Simulation summary

| crystal | symmetry | case | method | atomic volume [Å³/atom] | observed |
|---|---|---|---|---|---|
| BaY2O4 (barium yttrium oxide) | Cmcm, No. 63 | - | DFT (PBE) | 16.1 | - |
| Tl3SbO3 | P31m, No. 157 | - | rev-vdW-DF2 | 25.6 | - |
| CsCd3ScS5 (cesium cadmium scandium sulfide) | R3m, No. 160 | - | DFT (r2SCAN) | 25.7 | - |
| Ti-Re-Os-Pt compound Ti4ReOs2Pt | I4/mmm, No. 139 | - | DFT (PBE) | 15.1 | - |
| Mn2Fe2N | P4/mmm | - | DFT (r2SCAN) | 11.7 | - |
| ZnZrNb2N4 (zinc zirconium niobium nitride) | Pnnm, No. 58 | - | DFT (r2SCAN) | 10.8 | - |
| BaZnF4 (barium zinc fluoride) | Cmc2_1, No. 36 | - | DFT (PBE) | 15.7 | volume 14.72 Å³/atom (113 K, diffraction) |
| Gd4CON2 | R-3m | - | DFT (r2SCAN) | 15.8 | - |
| Na2GaBO4 | Pc, No. 7 | - | DFT (r2SCAN) | 10.7 | - |
| ZnFe3O2(PO4)2 | C2, No. 5 | - | r2SCAN+U | 11.2 | - |
| Li2Ni5O7 (lithium nickel oxide) | C2/m, No. 12 | - | DFT (r2SCAN) | 8.5 | - |
| MgPtB (magnesium platinum boride) | P2_13, No. 198 | non-spin-polarized | DFT (PBE) | 14.7 | - |